formula	symmetry	method	remark	result	expt.
Na5 O8 V3	#1	r2SCAN+rVV10	-	largest atom-resolved magnetic moment 1.32 μB; saturation magnetisation μ_0M_s 0.28 T	-
Cs1 Li2 O9 W3	#191	r2SCAN	the magnetic order is undecided	largest atom-resolved magnetic moment 0.18 μB; saturation magnetisation μ_0M_s 0.00 T; magnitude of the spin polarisation P at the Fermi energy 0.0 %; magnetic energy difference ΔE = E_other − E_FM (lowest-energy other order) -1 meV per magnetic atom	-
Fe1 Lu2 Mn1 O6	#14	r2SCAN+U	the magnetic order is undecided	largest atom-resolved magnetic moment 3.89 μB; saturation magnetisation μ_0M_s 0.00 T; magnetic energy difference ΔE = E_other − E_FM (lowest-energy other order) -82.2 meV per magnetic atom	-
Co4 Fe2 Gd1 Si2	#123	r2SCAN	-	largest atom-resolved magnetic moment 7.15 μB; saturation magnetisation μ_0M_s 0.40 T; magnitude of the spin polarisation P at the Fermi energy 7 %; magnetic energy difference ΔE = E_other − E_FM (lowest-energy other order) -13 meV per magnetic atom	-
Co2 O6 Pt1 Tl1	#149	r2SCAN	-	largest atom-resolved magnetic moment 0.46 μB; saturation magnetisation μ_0M_s 0.00 T; magnetic energy difference ΔE = E_other − E_FM (lowest-energy other order) -1 meV per magnetic atom	-
K1 Mn1 O2	#51	r2SCAN+U+rVV10	-	largest atom-resolved magnetic moment 3.33 μB; saturation magnetisation μ_0M_s 0.00 T; magnetic energy difference ΔE = E_other − E_FM (lowest-energy other order) -50.1 meV per magnetic atom	-
Co2Cr3MoO8	R-3m	r2SCAN	-	largest atom-resolved magnetic moment 2.41 μB; saturation magnetisation μ_0M_s 0.00 T; magnetic energy difference ΔE = E_other − E_FM (lowest-energy other order) -137 meV per magnetic atom	-
Fe3 Li4 O8 V1	#35	r2SCAN+U	-	largest atom-resolved magnetic moment 3.95 μB; saturation magnetisation μ_0M_s 0.00 T; magnetic energy difference ΔE = E_other − E_FM (lowest-energy other order) -149 meV per magnetic atom	-
Cs1 Fe1 Mn1 Se3	#20	r2SCAN+rVV10	-	largest atom-resolved magnetic moment 4.25 μB; saturation magnetisation μ_0M_s 0.00 T; magnetic energy difference ΔE = E_other − E_FM (lowest-energy other order) -274 meV per magnetic atom	-
Bi1 S8 Ti6	#174	r2SCAN	-	largest atom-resolved magnetic moment 0.76 μB; saturation magnetisation μ_0M_s 0.00 T; magnitude of the spin polarisation P at the Fermi energy 0.0 %; magnetic energy difference ΔE = E_other − E_FM (lowest-energy other order) -112 meV per magnetic atom	-
Au5 Gd3 Mg2	#166	r2SCAN+rVV10	-	largest atom-resolved magnetic moment 7.10 μB; saturation magnetisation μ_0M_s 0.00 T; magnitude of the spin polarisation P at the Fermi energy 0.0 %; magnetic energy difference ΔE = E_other − E_FM (lowest-energy other order) -6 meV per magnetic atom	-
Bi2 Li5 Sn1 Yb2	#107	r2SCAN+rVV10	-	largest atom-resolved magnetic moment 0.24 μB; saturation magnetisation μ_0M_s 0.01 T; magnitude of the spin polarisation P at the Fermi energy 45 %; magnetic energy difference ΔE = E_other − E_FM (lowest-energy other order) -6.8 meV per magnetic atom	-
BiUTaO6	Pc	r2SCAN	the magnetic order is undecided	largest atom-resolved magnetic moment 1.65 μB; saturation magnetisation μ_0M_s 0.19 T; magnetic energy difference ΔE = E_other − E_FM (lowest-energy other order) 0.0 meV per magnetic atom	-
Fe1 La1 Ni4	#65	r2SCAN	-	largest atom-resolved magnetic moment 2.96 μB; saturation magnetisation μ_0M_s 0.56 T; magnitude of the spin polarisation P at the Fermi energy 40 %; magnetic energy difference ΔE = E_other − E_FM (lowest-energy other order) 56 meV per magnetic atom	Fe1 La1 Ni4 (alloy, P6/mmm): ordered moment 2.11 μB (for Fe, 20 K, neutron powder diffraction)
F3 Nb1 Tl1	#221	r2SCAN	-	largest atom-resolved magnetic moment 1.46 μB; saturation magnetisation μ_0M_s 0.00 T; magnetic energy difference ΔE = E_other − E_FM (lowest-energy other order) -13 meV per magnetic atom	-
Be2 Ni1 Zr1	#166	r2SCAN	-	largest atom-resolved magnetic moment 0.29 μB; saturation magnetisation μ_0M_s 0.09 T; magnitude of the spin polarisation P at the Fermi energy 20 %; magnetic energy difference ΔE = E_other − E_FM (lowest-energy other order) 1 meV per magnetic atom	-